With DFT (PBEsol), we obtain for CuLi8 [C2/m] a mean Li-site bond distance (CN = 12) of 2.956 Å.
In experiments on SnSe (GeS-type orthorhombic (Phase I), Pnma), the bulk modulus is 39.8 GPa (powder, 300 K, EOS fit to synchrotron XRD P-V data). With r2SCAN+rVV10, we obtain for NaCl-type SnSe a bulk modulus B_0 of 56 GPa.
With hybrid DFT (HSE06), we obtain for La3AsS3 [P21/m] a computed lowest direct band-gap energy E_dir of 0.806 eV.
Calculations on Zn2Cd2MgO5 [P1] (-3% biaxial strain in (001), no Poisson relaxation) with DFT (r2SCAN) yield an average in-plane normal stress (+ tensile, − compressive) of -9.259 GPa.
With DFT (r2SCAN), we obtain for Au5Mn [C2/m] a cell volume per atom of 17.2 Å³ per atom.
With MACE-MPA-0 (machine-learned potential), we obtain for Ga4Cu2AgIr [P3m1] a lowest zone-centre optic mode frequency (negative when imaginary) of 35.28 cm-1.
With HSE03+SOC, we obtain for C8H9FN2O3 [P-1] a computed electronic band gap of 3.97 eV.
Experiment gives InN (P63mc) a Debye temperature of 660 K (calorimetric, fit over narrow temperature range, heat capacity Debye fit). With HSEsol, we obtain for B1 InN a ν (Hill average) of 0.258, an aggregate compressional wave velocity V_P of 6.445 km/s, a polycrystalline transverse sound velocity of 3.680 km/s and a Θ_D (elastic) of 529.0 K.
With r2SCAN-L, we obtain for Ga2Zn2YCa [P-3m1] ((0001) plane strained biaxially by +1%) a computed electronic band gap of 0.00 eV.
Calculations on Al3ReZr3Si2 [P-62m] with SevenNet-l3i5 (machine-learned potential) (remark: without LO-TO splitting) yield a maximum zone-center phonon frequency (no LO-TO splitting) of 365 cm-1.
With AM05, we obtain for PbZn2O3 [Immm] (at 2.5 GPa) an electron band mass of 0.90 m_0.
Calculations on NiRhPrGeSb [P4/nmm] with PET-OMat-S (machine-learned potential) yield a lowest zone-centre optic mode frequency (negative when imaginary) of 75.87 cm-1.